Simulation summary

Task: estimate the GGA-PBEsol result for GaMnGe [#139].
Answer: E<sub>form</sub> -0.15 eV/atom

Task: estimate the r²SCAN result for a Mo<sub>3</sub>Ti<sub>5</sub>(110) slab [#123] (11.2 Å thick layer).
Answer: surface energy per unit area 2.18 J m⁻²

Q: What does r²SCAN give for a Sn<sub>4</sub>Ir<sub>3</sub>(10-11) slab [#166] (7.1 Å thick layer)?
A: The computed electronic band gap is 0.00 eV.

Task: estimate the r²SCAN result for La2Pd4InSi3 [P-4m2].
Answer: N(E) within ~0.4 eV of E<sub>F</sub> 0.531 states/eV per atom

Measurements on PtSbS (P213) find a = 6.174 Å (ullmannite-type cubic, 300 K, powder X-ray diffraction).
Task: estimate the r²SCAN result for PtSbS [#198].
Answer: a-axis lattice constant 6.243 angstrom

When CdSe (P63mc) is measured, the band gap is 1.7 eV (300 K).
Q: What does GW (G₀W₀@HSE06) give for CdSe [Pmmn]?
A: The computed widest gap in the density of states around E<sub>F</sub> is 1.728 eV and the computed ε(lowest unoccupied) − ε(highest occupied) is 1.728 eV.

Task: estimate the PET-OMat-S (machine-learned potential) result for Au<sub>12</sub>Ge [#204].
Answer: atomic volume 18.3 Å³/atom

As measured, bulk PtCo (P4/mmm) has a band gap of 0 eV (metallic, no gap).
Task: estimate the HSE result for a PtCo(001) slab [#129] (21.7 Å thick layer).
Answer: computed electronic band gap 0.00 eV

Task: estimate the HSE result for the point defect Ge<sub>Al</sub> in AlAg<sub>2</sub>TeSe<sub>4</sub> [#1] (substitution level 1/4).
Answer: N(E) within ~0.4 eV of E<sub>F</sub> 0.309 states/eV per atom

Task: estimate the GGA-PBEsol result for a Zr<sub>2</sub>MgAs<sub>2</sub>(101) slab [#127] (12.8 Å thick layer).
Answer: N(E) within ~0.2 eV of E<sub>F</sub> 0.613 states/eV per atom

Task: estimate the HSE result for the point defect Sb<sub>Pd</sub> (site 2 of 2) in D022 InPd<sub>3</sub> (6.67% Sb-doped).
Answer: N(E) within ~0.4 eV of E<sub>F</sub> 0.291 states/eV per atom

Q: What does vdW-DF2 give for Al<sub>4</sub>AgNi<sub>7</sub>Ti<sub>4</sub> [#215]?
A: The atomic volume is 14.0 Å³/atom.

Task: estimate the MS1 result for In8PoS7Se4 [Cm] (close pair).
Answer: computed widest gap in the density of states around E<sub>F</sub> 1.375 eV and computed ε(lowest unoccupied) − ε(highest occupied) 1.375 eV

Task: estimate the HISS result for a NaSO<sub>4</sub>(001) slab [#2] (5.8 Å thick layer).
Answer: computed smallest direct gap 7.945 eV

Q: What does r2SCAN+SOC give for the point defect Si<sub>In</sub> (site 2 of 2) in In<sub>3</sub>AgTi<sub>12</sub> [#123] (substitution level 1/6) (remark: doubtful: it includes the strain energy of another functional's geometry)?
A: The substitution energy is -1.11 eV.

Task: estimate the r²SCAN result for a GaMn<sub>3</sub>Hf<sub>2</sub>(10-10) slab [#194] (8.5 Å thick layer).
Answer: work function Φ 4.19 eV

Task: estimate the PET-OMat-S (machine-learned potential) result for the point defect V<sub>Ge</sub><sup>0</sup> (site 6 of 8) in PdPtTi<sub>2</sub>Ge<sub>2</sub> [#6] (48-atom cell, μ<sub>i</sub> = μ<sub>i</sub>(pure element)).
Answer: energy of formation 3.46 eV

Q: What does SOGGA give for AgInGeO4 [I-4] (remark: doubtful)?
A: The direction-averaged optical dielectric constant is 4.274 and the mean long-wavelength refractive index is 2.067.

Q: What does PBEsol+DMFT give for Mo<sub>6</sub>Nb [#166]?
A: The largest long-lived d-shell local moment in the paramagnetic state is 0.084 Bohr magnetons, the largest instantaneous d-electron local moment is 1.759 Bohr magnetons and the ratio of the quasiparticle effective mass to the band mass is 1.096.

Q: What does rVV10 give for the point defect Mn<sub>Ru</sub> in Ru<sub>2</sub>Cl<sub>5</sub>I [#38] (substitution level 1/8) (remark: doubtful)?
A: The substitution energy is -1.42 eV.

Q: What does r²SCAN give for Cu<sub>6</sub>YGe<sub>2</sub> [#123]?
A: The N(E) within ~0.4 eV of E<sub>F</sub> is 0.310 states/eV per atom.

Q: What does HSE06+D3(BJ) give for a sheet of TiGeTe6 [C2/m] (2 layers)?
A: The ionization potential is 4.96 eV.

Q: What does HSE give for AuSr<sub>8</sub>As<sub>5</sub> [#82]?
A: The computed widest gap in the density of states around E<sub>F</sub> is 1.489 eV and the computed ε(lowest unoccupied) − ε(highest occupied) is 1.489 eV.

Task: estimate the HSE result for S substituting for O (next to 2 Cu) in YCuO3 [Pbcm] (1 in 24).
Answer: computed widest gap in the density of states around E<sub>F</sub> 2.287 eV and computed ε(lowest unoccupied) − ε(highest occupied) 2.287 eV